Calculated properties

Compound, Symmetry, Case, Functional, Remark, Result, measured
Ti2RhAl3, Cmmm, -, N12, -, density of states within about 0.2 eV of the Fermi energy 0.806 states/eV per atom, -
W5Te8, C2/m, -, LAK, -, density of states within about 0.4 eV of the Fermi energy 0.462 states/eV per atom, -
scheelite-type CaMoO4, -, "(001) biaxial strain, ε = -1%", SevenNet-0 (machine-learned potential), -, average volume per atom 13.4 Å³ per atom, "unstrained CaMoO4 (I41/a): volume 12.99 Å³/atom (298 K, diffraction)"
CsBr, Pm-3m, with the lattice vectors of TlBr, WC, -, electron effective mass 0.48 m_e, -
KBaAgHfS4, P-42c, -, optB88-vdW, doubtful: it includes the strain energy of another functional's geometry, formation energy from the elements -1.63 eV per atom, -
Mn4Pt2CuAg, C222, +3% biaxial strain in the (001) plane, HISS, -, density of states within about 0.2 eV of the Fermi energy 0.279 states/eV per atom; DOS spin polarization near EF -3.39 %; maximum local spin moment 4.457 μB, -
Ca2ZnO3, P-3m1, -, PBEsol+D3(BJ), without LO-TO splitting, top zone-centre optical mode 540 cm-1, -
TiPt3Li2, Cmmm, -, r²SCAN+SOC, -, density of states within about 0.2 eV of the Fermi energy 0.296 states/eV per atom, -
ordered Cd0.875Hg0.125S0.75Se0.25, P3m1, -, Stillinger-Weber (force field), -, average volume per atom 25.6 Å³ per atom, -
cubic Laves phase ZrCo2, -, "under biaxial strain of +1.5% in the (001) plane, other dimensions fixed", EAM (force field), without LO-TO splitting, top zone-centre optical mode 358 cm-1, -
AlBiO3, P-3m1, -, HSE06, -, theoretical direct band gap 2.664 eV, -
ordered Ba0.5Sr0.5NiRh2In4, P2/m, with the lattice vectors of BaSrIr2Rh4In8, PBEsol, -, density of states within about 0.4 eV of the Fermi energy 0.561 states/eV per atom, -
PdGeS, Pca2_1, -, HSE06, -, E_onset (α = 10 μm⁻¹) 1.367 eV; reflectance R at λ = 589 nm 46.95 %; optical constant n at 589 nm 4.850; optical constant k at λ = 589 nm 1.532; optical constant n at 193 nm 1.683; optical constant k at λ = 193 nm 1.852, -
C10H8BrAs3O2, P21/m, -, LDA, -, harmonic average of the effective mass of holes over crystal directions 1.374 m_e, -
Np, P4/nmm, "(001) biaxial strain, ε = +1%", PBEsol, -, density of states within about 0.2 eV of the Fermi energy 2.236 states/eV per atom; Fermi velocity averaged over the Fermi surface 2.059 10⁵ m/s; mean in-plane stress σ∥ (positive = tensile) 4.745 GPa, -
Ti2PtS6, P-3m1, with the lattice vectors of Hf2PtS6, rev-vdW-DF2, -, Hill-averaged Poisson ratio 0.146, -
LiLuPdGe, F-43m, -, optB86b-vdW, -, formation energy from the elements -0.72 eV per atom, -
MgAl2O4, R3m, -1.2% strain applied along the [11-20] axis, PBEsol, -, energy difference ΔE with respect to the unstrained lattice 1.169 meV atom⁻¹; stress along the uniaxial loading direction (positive for tension) -3.305 GPa, -
La3Ta2N5O2, I4/mmm, -, SCAN, doubtful: it includes the strain energy of another functional's geometry, formation energy from the elements -2.19 eV per atom, -
Sr2FeIr4Ge3, P-4m2, -, v2-sregTM, -, density of states within about 0.2 eV of the Fermi energy 0.558 states/eV per atom; DOS spin polarization near EF -33.37 %; maximum local spin moment 2.940 μB, -
Sc3RhGaAl2SnGe, Imm2, -, HSE06, -, density of states within about 0.4 eV of the Fermi energy 0.260 states/eV per atom, -
HfRhAgSn, F-43m, -, BLYP, -, formation energy from the elements -0.26 eV per atom, -
SrScPt2Ga2, P-3m1, -, PBEsol, without LO-TO splitting, top zone-centre optical mode 235 cm-1, -
As5P, -, "ultrathin sheet, biaxially strained in plane by +3%", LDA, doubtful: the gap is so narrow that the bands may be inverted, electron effective mass 0.07 m_e, -
ScTa4Fe5, P4/mmm, -, vdW-DF, -, net magnetic moment μ 0.28 μB/atom, -
NiH3, Pm-3m, -, PBEsol, -, bulk modulus B0 198 GPa, -
Sc3Au2Cu, P-3m1, -, HISS, -, density of states within about 0.4 eV of the Fermi energy 0.475 states/eV per atom, -
V3Fe4Ga, Pmmm, -, PBEsol, -, average volume per atom 11.4 Å³ per atom, -
K2AgAuS2, C2/m, -, EV93, -, harmonic average of the effective mass of holes over crystal directions 1.157 m_e, -
NaLi2AcP2, P-3m1, +0.8% uniaxial strain along [0001], HSE12, -, E_onset (α = 10 μm⁻¹) 2.306 eV; reflectance R at λ = 589 nm 30.42 %; optical constant n at 589 nm 3.456; optical constant k at λ = 589 nm 0.117; optical constant n at 193 nm 2.277; optical constant k at λ = 193 nm 2.537, -
Zr5Pt3, P-4m2, -, PET-MAD-S 1.6 (machine-learned potential), -, formation energy from the elements -0.74 eV per atom, -
Ge2ZrTiO6, Pm, -, MACE-MPA-0 (machine-learned potential), -, formation energy from the elements -2.46 eV per atom, -